Calculated properties

hybrid DFT (HSE06) run on SnZrO₃ in R-3, No. 148, freestanding sheet, 1-layer finished: ionization potential = 6.2 eV
DFT (LDA) run on Au₂Ag₃ in Fdd2, No. 43, (010) facet, 10.5 Å slab (remark: doubtful: it includes the strain energy of another functional's geometry) finished: surface energy = 1.4 J/m2
r2SCAN+SOC run on Y₄Rh₃Pd in P4/mmm, No. 123, neutral Pd on the Rh site (Pd_Rh) (site 2 of 3), 32-atom supercell finished: density of states within about 0.4 eV of the Fermi level = 0.503 states/eV per atom
hybrid DFT (HSE06) run on Pd4PtNiGe3 in P1 finished: density of states within about 0.4 eV of the Fermi level = 0.194 states/eV per atom
DFT (r2SCAN) run on RuIrO4 in I41md, (100) surface, 9.5 Å film finished: surface energy = 1.7 J/m2
OFR2 run on Zr₂AuC in P6₃/mmc, No. 194, neutral C vacancy (V_C), 32-atom supercell finished: density of states within about 0.4 eV of the Fermi level = 0.714 states/eV per atom
DFT (r2SCAN) run on Cs₂TeCl₄I₂ in I4/mmm, No. 139, neutral Te vacancy (V_Te), 36-atom supercell finished: net spin moment of the cell = 4 μB, largest spin moment on one atom = 0.782 μB
DFT (r2SCAN) run on Na₄NiTeO₆ in P-1, No. 2, neutral Na vacancy (V_Na) (site 5 of 5), 48 atoms per supercell, pure elements as reference finished: formation energy = 3.3 eV
PET-OMat-S (machine-learned potential) run on Co₇Pd in P-6m2, No. 187, neutral interstitial H (Hᵢ), supercell of 24 atoms, under cobalt-rich conditions finished: formation energy = 0.1 eV
r2SCAN+rVV10 run on antifluorite lithia, substitutional Sn impurity at the Li site (Sn_Li), sublattice concentration 1/16 finished: substitution energy = 6.2 eV
DFT (r2SCAN) run on Cs₂TaOCl₅ in I4mm, No. 107, neutral Cs self-interstitial (Csᵢ), 36-atom supercell (remark: doubtful) finished: net spin moment of the cell = 0.039 μB, largest spin moment on one atom = 0.153 μB
MS2 run on Ba₃La₃As₂PSe₃ in Cm, No. 8 (remark: doubtful: it includes the strain energy of another functional's geometry) finished: energy of mixing from BaLaPSe and BaLaAsSe in the R3m structure = 0.636 meV/atom
SevenNet-l3i5 (machine-learned potential) run on RuCoGa₂ in Fm-3m, No. 225, (110) facet, 6.2 Å slab finished: surface energy = 1.6 J/m2
DFT (PBEsol) run on Zn4SeTe3 in P-43m, neutral Te-on-Se antisite, 32-atom cell, from the pure elements finished: formation energy = 0.4 eV
HISS run on Ba₅AgZn₄ in P4/mmm, No. 123, (110) facet, 8.5 Å slab finished: density of states within about 0.2 eV of the Fermi level = 0.804 states/eV per atom
HISS run on stannic oxide (SnO₂) in Pnma, No. 62, (001) facet, 11.3 Å slab finished: electron affinity = 6.1 eV [expt.: SnO2 (P42/mnm): electron affinity = 4.9 eV]
r2SCANh run on wolframite-type nickel molybdate in P2/c, No. 13 (remark: not the ground state) finished: calculated widest gap near the Fermi level = 2.612 eV, calculated gap between filled and empty levels = 2.612 eV, largest spin moment on one atom = 1.717 μB [expt.: band gap = 1.7 eV (polycrystal, 295 K, optical reflectance edge); NiMoO4 (C2/m): ordered moment = 1.62 μB (for Ni, 1.5 K, neutron powder diffraction)]
DFT (r2SCAN) run on K2AgAs in Cmcm, Mn substituting for Ag, 12.5% Mn finished: lattice constant a = 10.03 Å, lattice constant b = 7.943 Å, lattice constant c = 5.985 Å, mean distance from the doped site to its 2 nearest neighbours = 2.442 Å, change in volume per atom = 0.263 %
hybrid DFT (HSE06) run on ordered Rb₁.₅K₀.₅NaBi in P3m1, No. 156, neutral Bi vacancy (V_Bi) (site 2 of 2), 32 atoms per supercell, pure elements as reference (remark: doubtful: it includes the strain energy of another functional's geometry) finished: formation energy = 2.5 eV
DFT (PBEsol) run on Sc3Se2S2 in P-1 finished: density of states within about 0.4 eV of the Fermi level = 0.285 states/eV per atom
HSEsol run on Ba₄IrCuZn₂ in P-6m2, No. 187 finished: calculated band gap = 0.0 eV
r2SCAN+SOC run on Zr5TaAsN5 in P1, middle pair finished: density of states within about 0.4 eV of the Fermi level = 0.321 states/eV per atom
hybrid DFT (HSE06) run on WVO₄ in I4₁md, No. 109, (110) facet, 7.1 Å slab (remark: doubtful: it includes the strain energy of another functional's geometry) finished: surface energy = 1.0 J/m2
hybrid DFT (HSE06) run on Ti3Co2Ga3 in P-62m finished: calculated band gap = 0.0 eV